Formula	Space group	System	experimental value	Functional	Remark	Result
AlPbS2F	P4/mmm	-	-	DFT-LDA	-	elastic constant C44 57.40 GPa
BAl4As3Sb2	R3m	-	-	PET-OMat-S (machine-learned potential)	-	elastic constant C44 28.52 GPa
AlB2-type MoB2	-	-	MoB2 (phase not stated): Debye temperature = 534 K (calorimetric, low temperature, acoustic modes only convention, low-temperature heat capacity)	PET-OMat-S (machine-learned potential)	-	elastic constant C44 144.1 GPa; Poisson's ratio (Hill average) 0.267; longitudinal speed of sound in a polycrystal 8.115 km/s; transverse speed of sound in a polycrystal 4.577 km/s; elastic Debye temperature 734.3 K
HfTi4Nb2N7 (hafnium titanium niobium nitride)	R3m	-	-	MACE-MPA-0 (machine-learned potential)	-	elastic constant C44 168.8 GPa
Sc3AlO6	R3	-	-	SevenNet-l3i5 (machine-learned potential)	-	elastic constant C44 85.45 GPa; Poisson's ratio (Hill average) 0.296; longitudinal speed of sound in a polycrystal 8.651 km/s; transverse speed of sound in a polycrystal 4.655 km/s; elastic Debye temperature 694.0 K
Ta-Cu compound TaCu5	P6322	-	-	EAM (force field)	-	elastic constant C44 42.21 GPa; Poisson's ratio (Hill average) 0.337; longitudinal speed of sound in a polycrystal 4.189 km/s; transverse speed of sound in a polycrystal 2.080 km/s; elastic Debye temperature 300.9 K
NbP (niobium phosphide)	I41md	-	C44 = 109 GPa (tetragonal non-centrosymmetric, single crystal, 77 K, ultrasound pulse-echo)	WC	-	elastic constant C44 110.7 GPa; Poisson's ratio (Hill average) 0.262; longitudinal speed of sound in a polycrystal 7.334 km/s; transverse speed of sound in a polycrystal 4.167 km/s; elastic Debye temperature 551.8 K
CuAu-ordered Ga2AsSb	P-4m2	at the lattice parameters of Al2AsSb	-	DFT-LDA	doubtful	elastic constant C44 44.85 GPa; Poisson's ratio (Hill average) 0.251; longitudinal speed of sound in a polycrystal 4.407 km/s; transverse speed of sound in a polycrystal 2.540 km/s; elastic Debye temperature 286.2 K